{"compound": "dugganite-type Mn₃O₁₄P₂Pb₃Te", "method": "DFT-HSE06", "remark": "not the ground state", "cell parameter a [Å]": 8.574, "cell length c [Å]": 5.339}
{"compound": "Au₂Y", "space_group": "No. 139", "method": "DFT-r2SCAN", "cell parameter a [Å]": 3.729, "cell length c [Å]": 9.006, "crystal density [g cm⁻³]": 12.80, "average nearest-neighbor distance [Å]": 2.989, "minimum nearest-neighbour distance [Å]": 2.976, "lab value": "a = 3.691, c = 8.959 Å (MoSi2 type)"}
{"compound": "Ge₃La₂Pt₂", "space_group": "No. 11", "system": "substitutional Y on the La site (Y_La) (9-fold site), 1 in 8", "method": "DFT-r2SCAN", "cell parameter a [Å]": 4.396, "b lattice parameter [Å]": 7.101, "cell length c [Å]": 9.619, "average distance from the dopant site to its 9 nearest neighbors [Å]": 3.209, "relative change in mean atomic volume [%]": -0.929}
{"compound": "Mg₅Zn", "space_group": "No. 155", "system": "substitutional Ga on the Zn site (Ga_Zn), 1 in 8", "method": "DFT-r2SCAN", "cell parameter a [Å]": 5.349, "cell length c [Å]": 15.13, "average distance from the dopant site to its 12 nearest neighbors [Å]": 3.096, "relative change in mean atomic volume [%]": 0.202}
{"compound": "cubic BiK₃", "method": "DFT-r2SCAN", "cell parameter a [Å]": 8.607, "lab value": "a = 8.805 Å (powder X-ray diffraction)"}
{"compound": "ordered CuBS₀.₅Se₁.₅", "space_group": "No. 5", "system": "substitutional Ag on the Cu site (Ag_Cu), 1 in 8", "method": "DFT-r2SCAN", "cell parameter a [Å]": 10.73, "b lattice parameter [Å]": 5.326, "cell length c [Å]": 5.217, "average distance from the dopant site to its 4 nearest neighbors [Å]": 2.492, "relative change in mean atomic volume [%]": 1.836}
{"compound": "CuBC4N4", "space_group": "P-43m", "system": "Se substituting for N, 1 in 16", "method": "DFT-r2SCAN", "cell parameter a [Å]": 5.455, "mean distance between the dopant and the closest atom [Å]": 1.683, "relative change in mean atomic volume [%]": 3.883}
{"compound": "SSc₂Se₂", "space_group": "No. 71", "system": "substitutional As on the Se site (As_Se), 4.17% As", "method": "DFT-r2SCAN", "cell parameter a [Å]": 3.723, "b lattice parameter [Å]": 5.396, "cell length c [Å]": 11.54, "relative change in mean atomic volume [%]": -0.082}
{"compound": "D022 NbPd₃", "system": "substitutional Ga on the Nb site (Ga_Nb), 1 in 9", "method": "DFT-r2SCAN", "cell parameter a [Å]": 3.908, "cell length c [Å]": 7.968, "average distance from the dopant site to its 12 nearest neighbors [Å]": 2.787, "relative change in mean atomic volume [%]": -0.368}
{"compound": "Pb₃SeSnTe₃", "space_group": "No. 160", "method": "DFT-r2SCAN", "cell parameter a [Å]": 9.055, "cell length c [Å]": 44.40}
{"compound": "GePdTi", "space_group": "No. 187", "method": "DFT-r2SCAN", "cell parameter a [Å]": 4.283, "cell length c [Å]": 2.903}
{"compound": "CaCuIn₂", "space_group": "No. 63", "system": "substitutional Sr on the Ca site (Sr_Ca), 1 in 8", "method": "DFT-r2SCAN", "cell parameter a [Å]": 4.441, "b lattice parameter [Å]": 10.83, "cell length c [Å]": 7.440, "average distance from the dopant site to its 13 nearest neighbors [Å]": 3.392, "relative change in mean atomic volume [%]": 1.226}
{"compound": "Cu₈In₃Mg", "space_group": "No. 8", "method": "DFT-r2SCAN", "cell parameter a [Å]": 8.588, "b lattice parameter [Å]": 4.954, "cell length c [Å]": 8.622}
{"compound": "anti-CdI2-type OTi₂", "system": "substitutional Re on the Ti site (Re_Ti), 1 in 18", "method": "DFT-r2SCAN", "cell parameter a [Å]": 2.936, "cell length c [Å]": 4.928, "average distance from the dopant site to its 3 nearest neighbors [Å]": 2.396, "relative change in mean atomic volume [%]": 1.316}
{"compound": "AlBaSrZn", "space_group": "No. 160", "system": "substitutional K on the Sr site (K_Sr), 1 in 7", "method": "DFT-r2SCAN", "cell parameter a [Å]": 4.550, "cell length c [Å]": 26.16, "average distance from the dopant site to its 6 nearest neighbors [Å]": 3.586, "relative change in mean atomic volume [%]": 1.198}
{"compound": "CaSb₂Zn₂", "space_group": "No. 38", "system": "substitutional Si on the Sb site (Si_Sb) (8-fold site), 1 in 12", "method": "DFT-r2SCAN", "cell parameter a [Å]": 4.299, "b lattice parameter [Å]": 4.249, "cell length c [Å]": 13.91, "average distance from the dopant site to its 8 nearest neighbors [Å]": 2.841, "relative change in mean atomic volume [%]": -1.774}
{"compound": "Ti2Au", "space_group": "I4/mmm", "method": "DFT-r2SCAN", "cell parameter a [Å]": 3.013, "cell length c [Å]": 11.22, "crystal density [g cm⁻³]": 9.541, "average nearest-neighbor distance [Å]": 2.825, "minimum nearest-neighbour distance [Å]": 2.814}
{"compound": "ordered Ga₀.₆Al₀.₄P₀.₂As₀.₈", "space_group": "No. 1", "method": "DFT-r2SCAN", "cell parameter a [Å]": 3.981, "b lattice parameter [Å]": 5.627, "cell length c [Å]": 10.53}
{"compound": "ordered In₀.₆₂₅Ga₀.₃₇₅Te₀.₅Se₀.₅", "space_group": "No. 156", "system": "substitutional As on the Se site (As_Se) (site 2 of 4), 1 in 12", "method": "r2SCAN+D3(BJ)", "cell parameter a [Å]": 4.080, "cell length c [Å]": 33.91, "average distance from the dopant site to its 3 nearest neighbors [Å]": 2.491, "relative change in mean atomic volume [%]": -0.420}
{"compound": "Co₃Ru₂", "system": "(001) surface slab, about 13 Å thick ({110} on the underlying cubic axes)", "method": "DFT-PBEsol", "cell parameter a [Å]": 2.587, "b lattice parameter [Å]": 3.576, "average nearest-neighbor distance [Å]": 2.420, "thickness between the outermost atoms [Å]": 11.02}
{"compound": "AuMgY₄Zn₂", "space_group": "No. 166", "system": "substitutional Mn on the Mg site (Mn_Mg), 1 in 4", "method": "DFT-r2SCAN", "cell parameter a [Å]": 5.109, "cell length c [Å]": 25.11, "average distance from the dopant site to its 14 nearest neighbors [Å]": 3.309, "relative change in mean atomic volume [%]": -0.690}
{"compound": "Al₆Co", "space_group": "No. 2", "method": "DFT-r2SCAN", "cell parameter a [Å]": 2.715, "b lattice parameter [Å]": 5.343, "cell length c [Å]": 7.694, "crystal density [g cm⁻³]": 3.492, "average nearest-neighbor distance [Å]": 2.517, "average nearest-neighbor distance around Co (CN = 10) [Å]": 2.495}
{"compound": "KCO₂H", "space_group": "No. 63", "method": "DFT-r2SCAN", "cell parameter a [Å]": 5.894, "b lattice parameter [Å]": 6.749, "cell length c [Å]": 6.883, "crystal density [g cm⁻³]": 2.041, "average nearest-neighbor distance [Å]": 1.509, "minimum nearest-neighbour distance [Å]": 1.108}
{"compound": "ordered Si₀.₅Ge₀.₅", "space_group": "No. 115", "system": "substitutional As on the Ge site (As_Ge) (next to 4 Si), 1 in 32", "method": "DFT-r2SCAN", "cell parameter a [Å]": 3.931, "cell length c [Å]": 11.04, "average distance from the dopant site to its 4 nearest neighbors [Å]": 2.439, "relative change in mean atomic volume [%]": -0.104}